DFT results

[r²SCAN] K1 Mg2 S2 Sc1 Se2 (P3̄m1): heat of formation = -1.73 eV per atom
[r²SCAN] Nb1 O5 Pa1 (C2/m): heat of formation = -3.32 eV per atom
[r²SCAN] Ag1 Au1 Si1 Te4 Zn1 (I4̄) (remark: with spin-orbit coupling): energy above the lowest-energy combination of other phases = 42 meV/atom
[r²SCAN] Br1 Ge1 Si1 (P6₃/mmc): mean atomic volume = 26.1 Å3/atom
[r²SCAN] Cr1 In1 Te2 (P3̄m1), (0001) surface: surface energy σ = 0.13 J/m²
[r2SCAN+U] K9NaNi5O10 (I4): crystal density = 2.88 g cm⁻³, energy above the lowest-energy combination of other phases = 17 meV/atom
[r²SCAN] cubic K2SiF6 (Fm-3m): calculated bandgap energy = 8.60 eV; vs measured: optical gap 9.6 eV (powder, 7.3 K, exciton peak in synchrotron VUV luminescence excitation spectrum)
[r²SCAN] Hg1 Ir4 Li5 Sc4 Sn5 Ta1 (I4̄): crystal density = 9.57 g cm⁻³, energy above the lowest-energy combination of other phases = -16 meV/atom, cohesive energy of the solid = 4.57 eV per atom